Calculated properties

tetragonal ThAsTe (space group I4/mmm) by r2SCAN+rVV10 → cell volume per atom 27.2 Å³/atom
CaMnPH (space group P4/nmm) by r²SCAN → cell volume per atom 15.8 Å³/atom
LiAuSn (space group F-43m) by r²SCAN → cell volume per atom 21.1 Å³/atom; vs expt.: LiAuSn (P63/mmc): volume 19.01 Å³/atom (diffraction)
monoclinic Be₂BO₅Cl (space group C2) by r2SCAN+rVV10 → cell volume per atom 10.8 Å³/atom
tetragonal intermetallic PdTl₂ (space group I4/mcm) by r²SCAN → cell volume per atom 22.5 Å³/atom; vs expt.: volume 21.58 Å³/atom (diffraction)
rhombohedral SnI (tin iodide) (space group R-3m) by r2SCAN+rVV10 → cell volume per atom 44.7 Å³/atom
NaNH2 (space group Pmmn) by r2SCAN+D3 → cell volume per atom 9.0 Å³/atom; vs expt.: NaNH2 (Fddd): volume 11.79 Å³/atom (diffraction)
cubic Cs₂MoO₄ (cesium molybdenum oxide) (space group Fd-3m) by r²SCAN → cell volume per atom 22.5 Å³/atom; vs expt.: Cs2MoO4 (Pnma): volume 23.15 Å³/atom (diffraction)
tetragonal Tl₂CdO₂ (thallium cadmium oxide) (space group I4/mmm) by HSE06 → cell volume per atom 22.5 Å³/atom
tetragonal intermetallic NaBi₂ (space group P4/mmm) by r2SCAN+rVV10 → cell volume per atom 30.1 Å³/atom
trigonal ZnBN (space group P-3m1) by r2SCAN+rVV10 → cell volume per atom 10.9 Å³/atom
ScZrRhZn (space group F-43m) by GGA-PBEsol → cell volume per atom 17.4 Å³/atom
Rh2MnGa (space group Fm-3m) by r²SCAN → cell volume per atom 13.7 Å³/atom
orthorhombic MoSrO₂N (space group Pmma) by r²SCAN → cell volume per atom 12.5 Å³/atom
orthorhombic Na₃Cu₃P₂ (sodium copper phosphide) (space group Cmcm) by r2SCAN+rVV10 → cell volume per atom 18.5 Å³/atom
rhombohedral Ba₂PI (space group R-3m) by r²SCAN → cell volume per atom 40.8 Å³/atom
tetragonal Pd₅HgSb (palladium mercury antimonide) (space group P4/mmm) by r²SCAN → cell volume per atom 17.4 Å³/atom
tetragonal ZnZrTe (zinc zirconium telluride) (space group P4/nmm) by r2SCAN+D4 → cell volume per atom 21.8 Å³/atom
tetragonal intermetallic Li₃Pt₂Bi₂ (space group I-42d) by r²SCAN → cell volume per atom 18.6 Å³/atom
trigonal CsSnP (cesium tin phosphide) (space group P3m1) by optB88-vdW → cell volume per atom 34.0 Å³/atom
cubic LiCo₄AlO₈ (lithium cobalt aluminum oxide) (space group F-43m) by r²SCAN → cell volume per atom 8.9 Å³/atom
orthorhombic LiLu₂S₃ (lithium lutetium sulfide) (space group Immm) by r²SCAN → cell volume per atom 19.1 Å³/atom
Ni(CN)2 (space group Fmm2) by r²SCAN → cell volume per atom 16.3 Å³/atom
monoclinic K₂CO₃ (space group P2₁/c) by r²SCAN → cell volume per atom 15.5 Å³/atom; vs expt.: volume 15.66 Å³/atom (diffraction)